Formula & Space group & System & Functional & Remark & WF [eV] & experiment \\
\hline
B20 MnGe & - & (001) surface plane, 4.8 Å thick film & PBEsol & - & 4.59 & - \\
C54 TiSi$_{2}$ & - & (001) surface plane, 8.4 Å thick film & PBEsol & - & 3.89 & TiSi2 (Fddd): work function 3.95 eV \\
orthorhombic IrSi & - & (100) surface plane, 16.7 Å thick film & PW91 & - & 4.98 & IrSi (Pnma): work function 5.08 eV (photoemission in UHV) \\
TaS$_{2}$ & - & 2D sheet & PBEsol & - & 5.13 & - \\
Ta2C & - & (10-10) film, about 8 Å thick, with W for the outermost Ta & PBEsol & - & 4.12 & - \\
AlAg & P-6m2, #187 & (11-20) surface plane, 5.9 Å thick film & PBE+D3(BJ) & - & 4.05 & - \\
Mo$_{2}$WSi$_{6}$ & C222, #21 & (001) surface plane, 6.6 Å thick film & r2SCAN+rVV10+SOC & - & 4.30 & - \\
ordered PdGe$_{0.5}$Si$_{0.5}$ & P2$_{1}$/m, #11 & (010) surface plane, 3.5 Å thick film & PBEsol & - & 4.62 & - \\
NiTiGeSi & Pmn2$_{1}$, #31 & (100) surface plane, 5.8 Å thick film & BLYP & - & 3.92 & - \\
zinc-blende TaC & - & (110) surface plane, 8.5 Å thick film & PBEsol & - & 4.21 & TaC (Fm-3m): work function 3.7 eV (vacuum work function) \\
theta-TaN & P-6m2 & (11-20) surface, 5.9 Å film & r2SCAN & - & 4.53 & TaN (phase not stated): work function 4.3 eV (film, approximate, gate metal) \\
WC-type MoP & - & (11-20) surface plane, 9.7 Å thick film & LDA & - & 4.85 & - \\
VHfO$_{4}$ & Cmmm, #65 & (100) surface plane, 13.1 Å thick film & PBEsol & doubtful & 6.09 & - \\
MoSiC$_{2}$ & P6$_{3}$mc, #186 & (11-20) surface plane, 6.2 Å thick film & PBE & - & 4.70 & - \\
Sr2CuO4 & I4/mmm & (001) surface, 6.1 Å film & r2SCAN & doubtful & 3.83 & - \\
CdAg$_{2}$Li & P4/mmm, #123 & (110) surface plane, 9.1 Å thick film & PBE+D3(BJ) & - & 3.71 & - \\
AlCuAg$_{2}$ & Cm, #8 & (010) surface plane, 5.9 Å thick film & r2SCAN & - & 4.31 & - \\
FeMoP & Pnma, #62 & (100) surface plane, 11.8 Å thick film & PBE & doubtful & 4.79 & - \\
MoO$_{2}$ & - & (100) thin film, film thickness ~9 Å & LDA & doubtful & 4.82 & - \\
VO$_{2}$(B) & C2/m, #12 & (001) surface plane, 6.2 Å thick film & r2SCAN & - & 4.67 & VO2 (P21/c): work function 4.81 eV \\
PtNiAl3 & - & (11-20) film, about 8 Å thick, with Ru for the outermost Al & PBE & - & 4.85 & - \\
PbSi$_{3}$C$_{3}$Sn & - & Vac$_{\mathrm{C}}^{0}$ (site 1 of 3) in a sheet, 32-atom simulation cell & PBEsol & doubtful & 3.85 & - \\
ZrCo$_{2}$Si$_{2}$ & I4/mmm, #139 & (100) surface plane, 7.4 Å thick film & rev-vdW-DF2 & - & 4.74 & - \\
Fe$_{2}$O$_{3}$ & R-3c, #167 & (0001) surface plane, 6.6 Å thick film & LDA & - & 4.61 & work function 5.4 eV (α, single crystal, (0001) face, polished and annealed) \\
Co & - & (0001) thin film, ~12 Å thick, outermost Co replaced by Ir & PBEsol & - & 5.48 & - \\
ordered RuGe$_{0.5}$Si$_{0.5}$ & P2$_{1}$, #4 & (001) surface plane, 14.3 Å thick film & LDA & - & 4.85 & - \\
CoMnAs2 & Pmn21 & (100) surface, 3.4 Å film & LDA & - & 5.04 & - \\
HfSiC$_{2}$ & P6$_{3}$mc, #186 & (11-20) surface plane, 5.0 Å thick film & LDA & - & 3.75 & - \\
PdPtSi$_{2}$ & Pmn2$_{1}$, #31 & (100) surface plane, 3.6 Å thick film & PBE & - & 4.90 & - \\
Mo$_{2}$W & Fmmm, #69 & (001) surface plane, 6.7 Å thick film & optB86b-vdW & - & 4.81 & - \\
InHg$_{2}$ & I4/mmm, #139 & (100) surface plane, 9.2 Å thick film & optB88-vdW & - & 4.36 & - \\
trigonal Te & P3121 & (0001) surface, 8.0 Å film & r2SCAN & - & 4.77 & Te (P3121): work function 4.95 eV \\